DFT results

Compound; Space group; System; Theory; Remark; Result; experiment
Sn6TeSe; Pmm2; -; PBEsol; -; "cell parameter a 4.322 angstrom; lattice parameter b 6.017 angstrom; cell length c 17.01 angstrom; ρ_calc 6.898 g/cm3; average nearest-neighbor distance ⟨dNN⟩ 2.988 angstrom; distance from tin to the closest atom in its first coordination shell 2.928 angstrom"; -
Fe2Ir5Ni2Si; P4/mmm; -; PBEsol; doubtful; formation energy from the elements -0.1 eV atom⁻¹; -
Sr2Ta2O7; Cmc21; -; SevenNet-l3i5 (machine-learned potential); -; volume 14 Å³/atom; volume 13.84 Å³/atom (diffraction)
C₄H₉PO₄S; No. 7; -; rVV10; -; formation energy from the elements -0.5 eV atom⁻¹; -
C₆H₆N₂O₂Te; No. 2; under 1.5 GPa; rVV10; -; calculated band gap Eg 1.9 eV; -
F₁₂FeMn₃Sn₂; No. 5; -; rev-vdW-DF2+U; -; net spin moment 1.1 μ_B/atom; -
stannite Cu2ZnSiTe4; I-42m; -1.5% uniaxial strain along [110]; TASK; -; calculated band gap Eg 0.9 eV; unstrained Cu2ZnSiTe4 (tetragonal, I-42m): band gap 1.47 eV
Cu₃Fe₆Ni₂Pd; No. 123; -; SevenNet-0 (machine-learned potential); -; "Voigt–Reuss–Hill shear modulus 56.59 GPa; isotropic Young's modulus in the Voigt–Reuss–Hill (VRH) scheme 153.9 GPa; C11 344.3 GPa; C12 76.15 GPa; C13 134.8 GPa; C33 266.1 GPa"; -
CuCr2S4; C2/m; -; SCAN; "not the ground state; doubtful: it includes the strain energy of another functional's geometry"; formation energy from the elements -0.6 eV atom⁻¹; -
Cd3Hg2ZnSe6; P3m1; -; r2SCAN; -; K0 52 GPa; -
C10H16N2Se2; P-1; at 1 GPa; r2SCAN+D3(BJ); -; volume 10 Å³/atom; -
AgAsI₆Li₂; No. 148; -; HSE06; -; "calculated minimum vertical band gap 2.854 eV; directionally averaged hole effective mass (harmonic mean) 0.626 mₑ"; -